Calculated properties

Cs3As (P6_3cm) by optB86b-vdW -> length of lattice vector a 10.662 Å, c lattice constant 11.104 Å [experiment: a = 10.783, c = 11.147 Å (single crystal, 293 K, single-crystal X-ray diffraction)]